{"formula": "δ′-LiAl3", "sg": "Pm-3m, cubic", "xc": "rev-vdW-DF2", "isotropic shear modulus [GPa]": 42.7, "isotropic Young's modulus [GPa]": 105, "orientation-averaged Poisson's ratio": 0.225, "single-crystal elastic constant C11 [GPa]": 132, "single-crystal elastic constant C12 [GPa]": 29.0, "single-crystal elastic constant C13 [GPa]": 29.0}
{"formula": "layered perovskite Sr2TiO4", "case": "structure relaxed with r2SCAN+rVV10", "xc": "DFT-r2SCAN", "remark": "of the electrons alone, at long wavelengths", "refractive index n": 2.13, "optical birefringence": 0.0520}
{"formula": "Y2Fe14B", "sg": "P42/mnm, tetragonal", "xc": "r2SCAN+D3", "mean atomic volume [Å3/atom]": 13.3, "measured": "volume 13.54 Å³/atom (diffraction)"}
{"formula": "ZnCr2O4", "sg": "Fd-3m, cubic", "xc": "optB88-vdW", "remark": "without LO-TO splitting", "highest-frequency Γ mode without LO–TO splitting [cm⁻¹]": 657, "measured": "highest zone-centre phonon 684 cm⁻¹ (cubic normal spinel, powder, 300 K, Raman)"}